First-principles data

1. trigonal W₇Ta₂ (P3̄m1, #164): r2SCAN volumetric mass density 18.63 g/cm^3, average nearest-neighbour interatomic distance 2.743 angstrom, lattice parameter a 4.515 angstrom, lattice parameter c 8.325 angstrom, average distance from the Ta site to its 8 nearest neighbors 2.775 angstrom
2. BaPtSi (P213): r2SCAN volumetric mass density 8.045 g/cm^3, average nearest-neighbour interatomic distance 2.633 angstrom, lattice parameter a 6.677 angstrom, average distance from the Pt site to its 3 nearest neighbors 2.393 angstrom [expt.: a = 6.633 Å]
3. monoclinic Ni₃PtFe₄ (C2/m, #12): PBEsol volumetric mass density 10.76 g/cm^3, average nearest-neighbour interatomic distance 2.470 angstrom, lattice parameter a 8.048 angstrom, b-axis lattice constant 3.568 angstrom, lattice parameter c 7.127 angstrom, conventional unit-cell parameter β 116.2 degrees
4. hexagonal Ni₃SmB₂ (P6/mmm, #191): PBEsol volumetric mass density 8.732 g/cm^3, average nearest-neighbour interatomic distance 2.225 angstrom, lattice parameter a 5.089 angstrom, lattice parameter c 2.951 angstrom, average distance from the Ni site to its 4 nearest neighbors 2.082 angstrom
5. monoclinic Zn₂KI₅ (C2, #5): HSE06 volumetric mass density 3.826 g/cm^3, average nearest-neighbour interatomic distance 2.730 angstrom, lattice parameter a 13.45 angstrom, b-axis lattice constant 6.032 angstrom, lattice parameter c 8.620 angstrom, conventional unit-cell parameter β 93.45 degrees
6. rhombohedral Zn₂HgCd₂Se₅ (R3m, #160): r2SCAN volumetric mass density 5.960 g/cm^3, average nearest-neighbour interatomic distance 2.550 angstrom, lattice parameter a 4.198 angstrom, lattice parameter c 52.08 angstrom, average distance from the Cd site to its 4 nearest neighbors 2.628 angstrom
7. orthorhombic ReNb₃S₆Se₂ (Imm2, #44): rVV10 volumetric mass density 5.614 g/cm^3, average nearest-neighbour interatomic distance 2.490 angstrom, lattice parameter a 3.343 angstrom, b-axis lattice constant 24.92 angstrom, lattice parameter c 5.788 angstrom, average distance from the Nb site to its 6 nearest neighbors 2.534 angstrom
8. hexagonal BaSb (P6₃/mmc, #194): r2SCAN volumetric mass density 4.875 g/cm^3, average nearest-neighbour interatomic distance 3.577 angstrom, lattice parameter a 4.631 angstrom, lattice parameter c 9.504 angstrom, minimum distance from Ba to any other atom 3.577 angstrom
9. CeSn (Pm-3m): PBEsol volumetric mass density 7.880 g/cm^3, average nearest-neighbour interatomic distance 3.284 angstrom, lattice parameter a 3.792 angstrom, minimum distance from Sn to any other atom 3.284 angstrom
10. cubic Zr₂La₂O₇ (Fd3̄m, #227), (001) in-plane biaxial strain of +2%: HSE06 volumetric mass density 5.919 g/cm^3, average nearest-neighbour interatomic distance 2.177 angstrom, smallest first-neighbour distance of oxygen 2.106 angstrom, largest O–ligand distance in the first coordination shell 2.354 angstrom, lattice strain Δd/d0 of the (001) planes -1.543 % [expt.: unstrained Zr2La2O7 (Fd-3m): density 5940 kg/m³]
11. tetragonal Pt₆WNb (P4/mmm, #123): PBEsol volumetric mass density 19.68 g/cm^3, average nearest-neighbour interatomic distance 2.777 angstrom, lattice parameter a 3.939 angstrom, lattice parameter c 7.868 angstrom, average distance from the W site to its 12 nearest neighbors 2.778 angstrom
12. orthorhombic InCu₂Sm₂ (Cmmm, #65): PBEsol volumetric mass density 8.110 g/cm^3, average nearest-neighbour interatomic distance 2.760 angstrom, lattice parameter a 4.150 angstrom, b-axis lattice constant 14.18 angstrom, lattice parameter c 3.777 angstrom, average distance from the Cu site to its 2 nearest neighbors 2.485 angstrom
13. Ir2TeSeF2 (P3m1), P3m1 order with 25% unlike pairs: r2SCAN+rVV10 volumetric mass density 9.934 g/cm^3, average nearest-neighbour interatomic distance 2.360 angstrom
14. monoclinic PtSeS (Pm, #6), ordered, space group Pm, 46% unlike pairs: HSE06+D3 volumetric mass density 8.277 g/cm^3, average nearest-neighbour interatomic distance 2.414 angstrom, lattice parameter a 6.248 angstrom, b-axis lattice constant 3.605 angstrom, lattice parameter c 11.12 angstrom, conventional unit-cell parameter β 101.2 degrees
15. orthorhombic AlCuIr (Imma, #74): r2SCAN volumetric mass density 12.14 g/cm^3, average nearest-neighbour interatomic distance 2.462 angstrom, lattice parameter a 4.612 angstrom, b-axis lattice constant 5.075 angstrom, lattice parameter c 6.609 angstrom, average distance from the Ir site to its 16 nearest neighbors 2.840 angstrom
16. TaZr2C (Cmmm): PBEsol volumetric mass density 9.049 g/cm^3, average nearest-neighbour interatomic distance 2.203 angstrom, lattice parameter a 4.381 angstrom, b-axis lattice constant 9.826 angstrom, lattice parameter c 3.200 angstrom, average distance from the Zr site to its 2 nearest neighbors 2.216 angstrom
17. hexagonal Bi₂VZr₃Ta₃ (P6̄2m, #189): r2SCAN volumetric mass density 11.39 g/cm^3, average nearest-neighbour interatomic distance 2.811 angstrom, lattice parameter a 7.759 angstrom, lattice parameter c 3.596 angstrom, average distance from the Ta site to its 2 nearest neighbors 2.587 angstrom
18. SrAg2SnS3Se (P2): r2SCAN volumetric mass density 4.985 g/cm^3, average nearest-neighbour interatomic distance 2.535 angstrom, lattice parameter a 7.242 angstrom, b-axis lattice constant 6.961 angstrom, lattice parameter c 7.894 angstrom, conventional unit-cell parameter β 90.61 degrees
19. Cd3HgS4 (R-3m): r2SCAN volumetric mass density 6.717 g/cm^3, average nearest-neighbour interatomic distance 2.734 angstrom, lattice parameter a 3.875 angstrom, lattice parameter c 37.98 angstrom, average distance from the Hg site to its 6 nearest neighbors 2.767 angstrom
20. orthorhombic NbTi₃C₃ (Cmcm, #63): r2SCAN volumetric mass density 5.539 g/cm^3, average nearest-neighbour interatomic distance 2.119 angstrom, lattice parameter a 8.755 angstrom, b-axis lattice constant 8.636 angstrom, lattice parameter c 4.323 angstrom, average distance from the Nb site to its 3 nearest neighbors 2.184 angstrom
21. TcF6 (P-31m): r2SCAN+D3(BJ) volumetric mass density 3.829 g/cm^3, average nearest-neighbour interatomic distance 1.826 angstrom, lattice parameter a 4.841 angstrom, lattice parameter c 4.527 angstrom, average distance from the Tc site to its 6 nearest neighbors 1.826 angstrom [expt.: TcF6 (Im-3m): density 3 g/cm³]
22. Au6InO8 (Fm-3m): r2SCAN volumetric mass density 9.547 g/cm^3, lattice parameter a 9.970 angstrom
23. tetragonal BiAlCo₂Ta₂ (I4̄2d, #122): HSE06 volumetric mass density 11.87 g/cm^3, average nearest-neighbour interatomic distance 2.465 angstrom, lattice parameter a 5.853 angstrom, lattice parameter c 11.69 angstrom, average distance from the Bi site to its 4 nearest neighbors 2.577 angstrom
24. monoclinic In₂Sn₂Ag₃Cu₃ (Pm, #6): r2SCAN volumetric mass density 8.686 g/cm^3, average nearest-neighbour interatomic distance 2.676 angstrom, lattice parameter a 5.533 angstrom, b-axis lattice constant 4.199 angstrom, lattice parameter c 8.240 angstrom, conventional unit-cell parameter β 101.5 degrees
25. orthorhombic ZnSc₂S (Cmcm, #63): r2SCAN volumetric mass density 4.189 g/cm^3, average nearest-neighbour interatomic distance 2.550 angstrom, lattice parameter a 3.715 angstrom, b-axis lattice constant 20.92 angstrom, lattice parameter c 3.823 angstrom, average distance from the Zn site to its 9 nearest neighbors 2.786 angstrom
26. tetragonal InFe₂Ti (P4/mmm, #123): PBEsol volumetric mass density 8.445 g/cm^3, average nearest-neighbour interatomic distance 2.600 angstrom, lattice parameter a 4.148 angstrom, lattice parameter c 3.135 angstrom, average distance from the In site to its 8 nearest neighbors 2.600 angstrom
27. monoclinic NiRu₃W₂ (Cm, #8): r2SCAN volumetric mass density 14.47 g/cm^3, average nearest-neighbour interatomic distance 2.623 angstrom, lattice parameter a 8.958 angstrom, b-axis lattice constant 2.723 angstrom, lattice parameter c 7.555 angstrom, conventional unit-cell parameter β 114.7 degrees
28. monoclinic C₆H₈Cl₂N₂Pt (P2/c, #13): r2SCAN+rVV10 volumetric mass density 2.923 g/cm^3, average nearest-neighbour interatomic distance 1.278 angstrom, lattice parameter a 6.894 angstrom, b-axis lattice constant 10.40 angstrom, lattice parameter c 6.582 angstrom, conventional unit-cell parameter β 115.7 degrees [expt.: a = 7.087, b = 10.446, c = 6.692 Å (single crystal, 296 K, single-crystal X-ray diffraction, on the paper's own axes)]
29. Cu2ZnSnO4 (P-1), P-1 order: HSE06 volumetric mass density 6.187 g/cm^3, average nearest-neighbour interatomic distance 1.902 angstrom, lattice parameter a 6.365 angstrom, b-axis lattice constant 7.535 angstrom, lattice parameter c 7.533 angstrom
30. Al5N3PSb (R3m): r2SCAN volumetric mass density 3.605 g/cm^3, average nearest-neighbour interatomic distance 2.067 angstrom, lattice parameter a 3.171 angstrom, lattice parameter c 52.31 angstrom, average distance from the Sb site to its 4 nearest neighbors 3.057 angstrom
31. cubic ZnIr₇ (Fm3̄m, #225): r2SCAN volumetric mass density 20.75 g/cm^3, average nearest-neighbour interatomic distance 2.712 angstrom, lattice parameter a 7.672 angstrom, average distance from the Zn site to its 12 nearest neighbors 2.712 angstrom
32. triclinic V₂GaScO₈ (P1̄, #2): r2SCAN volumetric mass density 4.667 g/cm^3, average nearest-neighbour interatomic distance 1.812 angstrom, lattice parameter a 4.624 angstrom, b-axis lattice constant 5.481 angstrom, lattice parameter c 9.728 angstrom, average distance from the Sc site to its 6 nearest neighbors 2.152 angstrom